[DFT-r2SCAN] tetragonal Cu2YbSi2 (#139): cell volume per atom = 15 A^3/atom
[DFT-PBEsol] tetragonal GaRh2Hf (#139): cell volume per atom = 15 A^3/atom
[DFT-PBEsol] ScInAl2N4 (R-3m), -2.4% biaxial strain in the (0001) plane: cell volume per atom = 10 A^3/atom
[DFT-HSE06] CdBe3S3Se (Pmm2), +1.5% uniaxial strain along [100]: cell volume per atom = 18 A^3/atom
[DFT-PBEsol] monoclinic Ga4NP2As (#8), (001)-plane biaxial strain: -1.2%: cell volume per atom = 18 A^3/atom
[GFN1-xTB (tight binding)] monoclinic ordered Ga0.5Al0.5P (#12): cell volume per atom = 23 A^3/atom
[PET-OMat-S (machine-learned potential)] tetragonal Cu2PtPd5 (#139): cell volume per atom = 14 A^3/atom
[SevenNet-0 (machine-learned potential)] CeNiAs (P63/mmc): cell volume per atom = 19 A^3/atom
[MACE-MPA-0+D3(BJ) (machine-learned potential)] monoclinic BiSbTe2Br2 (#6): cell volume per atom = 35 A^3/atom
[DFT (LDA)] orthorhombic Bi2Ag2SeSF4 (#38) (remark: doubtful: it relaxed to a cell whose proportions differ from the given one's by over 8%): cell volume per atom = 20 A^3/atom
[r2SCAN+SOC] ScZnGa5 (P4/mmm): cell volume per atom = 18 A^3/atom
[DFT-PBEsol] zincblende MgTe, -3.6% uniaxial strain parallel to [001]: cell volume per atom = 33 A^3/atom; vs experiment: unstrained MgTe (P63mc): volume = 32.42 Å³/atom (diffraction)
[DFT-PBEsol] rhombohedral PdBaH2 (#166): cell volume per atom = 19 A^3/atom
[rVV10] monoclinic ordered Hf0.5Zr0.5S1.5Se0.5 (#8): cell volume per atom = 24 A^3/atom
[DFT-r2SCAN] monoclinic Na4H2O2BrCl (#6): cell volume per atom = 16 A^3/atom
[DFT-PBEsol] tetragonal Al2InYN4 (#82): cell volume per atom = 13 A^3/atom
[DFT-PBEsol] cubic Al4PN3 (#215): cell volume per atom = 13 A^3/atom
[r2SCAN+D3(BJ)-ATM] orthorhombic LaSe2 (#71), (010)-plane biaxial strain: +2.25%: cell volume per atom = 30 A^3/atom
[HSE03] orthorhombic VHfC (#31): cell volume per atom = 13 A^3/atom
[DFT-PBEsol] triclinic ordered NaIn0.5Al0.5Se1.5S0.5 (#1): cell volume per atom = 27 A^3/atom
[r2SCAN+rVV10] orthorhombic Mo3V2 (#69): cell volume per atom = 14 A^3/atom
[LDA+U] cubic VNa3O4 (#215): cell volume per atom = 14 A^3/atom
[PET-OMat-S (machine-learned potential)] MoAs (Cmcm): cell volume per atom = 17 A^3/atom
[mBEEF] beta-cristobalite SiO2 (I-42d), +1% uniaxial strain along [100]: cell volume per atom = 15 A^3/atom; vs experiment: unstrained SiO2 (P3121): volume = 12.58 Å³/atom (diffraction)